Calculated properties

[r2SCAN+rVV10] K2NaSbCl6 (P21/c): volume = 27.5 Å³/atom
[r2SCAN] Pt3Zn4 (R-3m): volume = 15.3 Å³/atom
[r2SCAN+rVV10] monoclinic C₈H₇NO₂S (P2₁/c, monoclinic): volume = 10.5 Å³/atom
[r2SCAN] hexagonal Bi₂PtMg₆ (P6̄2m, hexagonal): volume = 23.0 Å³/atom
[r2SCAN+U] triclinic CsK₂Fe₃P₄O₁₄Cl (P1̄, triclinic): volume = 15.0 Å³/atom; vs experiment: volume = 14.91 Å³/atom (293 K, diffraction)
[r2SCAN] tetragonal Pt₁₄WV (P4/mmm, tetragonal): volume = 15.2 Å³/atom
[r2SCAN+rVV10] monoclinic AlPS₄ (P2₁/c, monoclinic): volume = 23.1 Å³/atom; vs experiment: AlPS4 (P222): volume = 23.99 Å³/atom (diffraction)
[r2SCAN] monoclinic MnCr₅ (C2/m, monoclinic): volume = 13.3 Å³/atom
[r2SCAN] tetragonal PtRh₂V₃ (P4/mmm, tetragonal): volume = 13.7 Å³/atom
[r2SCAN] cubic Mg₂₃Nd₆C (Fm3̄m, cubic): volume = 24.8 Å³/atom; vs experiment: volume = 25.16 Å³/atom (298 K, diffraction)
[r2SCAN+rVV10] tetragonal Li₂RbSbS₄ (I4̄2m, tetragonal): volume = 24.6 Å³/atom
[r2SCAN+rVV10] orthorhombic Au₂CsAs (Cmcm, orthorhombic): volume = 32.0 Å³/atom
[r2SCAN] orthorhombic PdZr₂N (Cmcm, orthorhombic): volume = 15.5 Å³/atom
[r2SCAN] monoclinic AlPd₂Y₂ (C2/c, monoclinic): volume = 20.9 Å³/atom
[r2SCAN+rVV10] monoclinic AlCeTlS₄ (P2₁/m, monoclinic): volume = 24.6 Å³/atom
[r2SCAN] orthorhombic ZnY₂Ge₃ (Pnma, orthorhombic): volume = 20.9 Å³/atom
[r2SCAN] tetragonal Pt₃MnLa₂As₄ (P4̄m2, tetragonal): volume = 19.9 Å³/atom
[r2SCAN] orthorhombic Al₇Th₂ (Pbam, orthorhombic): volume = 20.7 Å³/atom
[r2SCAN+rVV10] rhombohedral Ag₃SbTe₃ (R3̄, rhombohedral): volume = 27.1 Å³/atom
[r2SCAN+U+rVV10] FePCl8 (Pbcm): volume = 27.7 Å³/atom
[r2SCAN+rVV10] hexagonal LiNaBrCl (P6₃mc, hexagonal): volume = 23.8 Å³/atom
[r2SCAN] cubic Pt₃Sr₂O₉ (I23, cubic): volume = 14.3 Å³/atom
[r2SCAN] hexagonal AlTi₆As₂ (P6̄2m, hexagonal): volume = 16.3 Å³/atom
[r2SCAN] monoclinic GaRhLa₃ (C2/m, monoclinic): volume = 28.3 Å³/atom